First-principles data

Calculations on Ca$_{2}$HfNb$_{3}$Ir$_{4}$ (C222, #21) (at a pressure of 4 GPa) with PET-OMat-S (machine-learned potential) yield a mean atomic volume of 20.7 Å³ per atom.
Calculations on dimanganese boride (I4/mcm, #140) ((001) biaxial strain, ε$_{∥}$ = +3%, ε$_{⊥}$ = 0) with DFT-PBEsol yield a density of electronic states g(E) within roughly 0.2 eV on either side of the Fermi level of 0.863 states/eV per atom, an energy relative to the unstrained structure of 35.84 meV atom⁻¹ and a mean in-plane stress (negative in compression) of 21.19 GPa.
Calculations on Ba$_{4}$CuAgAu$_{2}$O$_{8}$ (I4/mmm, #139) with MACE-MPA-0 (machine-learned potential) yield a heat of formation of -1.59 eV/atom.
With HSE06+D3(BJ), we obtain for CdSn$_{3}$O$_{4}$ (I4mm, #107) (remark: doubtful: it includes the strain energy of another functional's geometry) a heat of formation of -1.17 eV/atom.
Calculations on SnReS$_{4}$ (C2/m, #12) (at a pressure of 6 GPa) with rSCAN yield a density of electronic states g(E) within roughly 0.2 eV on either side of the Fermi level of 0.538 states/eV per atom and a maximum site-projected spin moment of 0.001 Bohr magnetons.
Calculations on CaCrRh2 (P4/mmm) (at 6 GPa) with DFT-PBEsol yield a m$_{L}$ (most magnetic element) of 0.026 Bohr magnetons.
With DFT-r2SCAN, we obtain for hafnium trisulfide (Cmcm, #63) a theoretical direct gap E$_{g}$,dir of 1.240 eV. Experiment gives HfS3 (monoclinic ZrSe3-type, P21/m) a smallest direct gap of 2.3 eV (nanostructure, UV-vis-NIR absorption).
With DFT-PBEsol, we obtain for Ca$_{2}$OPo (P4/nmm, #129) a single-crystal elastic constant C33 of 93.80 GPa, a single-crystal elastic constant C44 of 17.02 GPa and a VRH Poisson's ratio of 0.299.
Calculations on AlScLa2Se6 (Fm-3m, cubic) with AM05 yield a hole effective mass (harmonic mean over directions) of 0.407 m₀.
With DFT-HSE06, we obtain for Fe$_{2}$NiPd (P4/nmm, #129) (remark: doubtful: it includes the strain energy of another functional's geometry) a heat of formation of -0.19 eV/atom.
With SCAN, we obtain for Fr$_{2}$KScCl$_{6}$ (Fm-3m, #225) a heat of formation of -2.40 eV/atom.
With DFT-r2SCAN, we obtain for Pt6AgAu (P4/mmm) (+3% biaxial strain in the (001) plane) a density of electronic states g(E) within roughly 0.2 eV on either side of the Fermi level of 0.888 states/eV per atom and a mean in-plane stress (negative in compression) of 4.791 GPa.
Calculations on BaIrSnO$_{6}$ (P312, #149) with revTPSS (remark: doubtful: the run may have ended in a false, metastable or unconverged electronic or spin state) yield a density of electronic states g(E) within roughly 0.2 eV on either side of the Fermi level of 1.008 states/eV per atom and a maximum site-projected spin moment of 0.000 Bohr magnetons.
Calculations on CuAl2-type iron digermanide (under uniaxial strain of -1.5% in the [001] direction) with DFT-r2SCAN yield a density of electronic states g(E) within roughly 0.2 eV on either side of the Fermi level of 0.398 states/eV per atom, a spin polarisation near the Fermi level of -6.02 %, a maximum site-projected spin moment of 1.937 Bohr magnetons, an energy relative to the unstrained structure of 2.726 meV atom⁻¹ and a uniaxial stress (+ tensile, − compressive) of -3.933 GPa. Experiment gives unstrained FeGe2 (I4/mcm) an ordered moment of 1 μB (for Fe, 4.2 K, approximate).
With DFT-HSE06, we obtain for GdOH (R-3m, #166) a theoretical E$_{gap}$ of 3.62 eV.
Calculations on CrNbCN (P4/mmm, #123) with TPSS yield a theoretical E$_{gap}$ of 0.00 eV.